Y₂CuGa₃ (Fmmm, orthorhombic) was studied in DFT-r2SCAN, where its volume equals 19.8 Å³ per atom.
Within DFT-r2SCAN, WMo (P1̄, triclinic) is found to have a volume of 15.8 Å³ per atom.
KNiScS₃ (P2₁/m, monoclinic) was studied in DFT-r2SCAN, where its volume equals 22.8 Å³ per atom.
La₂Ir₄ZnP₃ (P4̄m2, tetragonal) was studied in DFT-r2SCAN, where its volume equals 17.2 Å³ per atom.
Within DFT-r2SCAN, Mn₂Ni₂GeSi (Pmc2₁, orthorhombic) is found to have a volume of 12.6 Å³ per atom.
Within r2SCAN+rVV10, HgPuI3 (P-1) is found to have a volume of 46.8 Å³ per atom.
Within DFT-r2SCAN, TiVCAs (P3̄m1, trigonal) is found to have a volume of 12.5 Å³ per atom.
Within DFT-r2SCAN, V₄InC₂S (P6̄m2, hexagonal) is found to have a volume of 12.2 Å³ per atom.
Within DFT-r2SCAN, CoCu₃In₆ (P3m1, trigonal) is found to have a volume of 18.6 Å³ per atom.
AgTe (C2/m, monoclinic) was studied in r2SCAN+rVV10, where its volume equals 25.4 Å³ per atom. Measurements on AgTe (Pnma) find a volume of 25.74 Å³/atom (diffraction).
CsCrSn₂Br₈ (P1̄, triclinic) was studied in r2SCAN+U+rVV10, where its volume equals 33.0 Å³ per atom.
Within DFT-r2SCAN, Cs3WH8 (I-42m) is found to have a volume of 17.6 Å³ per atom.
Within DFT-r2SCAN, NaCoS₂ (P3̄m1, trigonal) is found to have a volume of 16.1 Å³ per atom.
Within DFT-r2SCAN, LaTcO₄Br (C2/m, monoclinic) is found to have a volume of 19.8 Å³ per atom.
Na2EuIO6 (P21/c) was studied in DFT-r2SCAN, where its volume equals 12.9 Å³ per atom.
RaCr₅Se₈ (C2/m, monoclinic) was studied in DFT-r2SCAN, where its volume equals 22.0 Å³ per atom.
Within DFT-r2SCAN, Y₃Ni₇Ga₂ (R3̄m, rhombohedral) is found to have a volume of 14.8 Å³ per atom.
C10H16 (P-421c) was studied in r2SCAN+rVV10, where its volume equals 7.0 Å³ per atom. Measurements on C10H16 (P-421c) find a volume of 7.38 Å³/atom (diffraction).
Y₂AuSe (Cmcm, orthorhombic) was studied in DFT-r2SCAN, where its volume equals 24.2 Å³ per atom.
CaMg₂Cu₂Si₂ (R3̄m, rhombohedral) was studied in DFT-r2SCAN, where its volume equals 17.9 Å³ per atom.
Ca₂Ir₂Ge (C2/c, monoclinic) was studied in DFT-r2SCAN, where its volume equals 20.8 Å³ per atom.
Within r2SCAN+U, BaPuCl4 (C2/c) is found to have a volume of 29.6 Å³ per atom.
Within DFT-r2SCAN, FePt₂ (Immm, orthorhombic) is found to have a volume of 14.5 Å³ per atom.
BaZn2Sn2 (I4/mmm) was studied in DFT-r2SCAN, where its volume equals 26.0 Å³ per atom. As measured, BaZn2Sn2 (P4/nmm) has a volume of 24.92 Å³/atom (diffraction).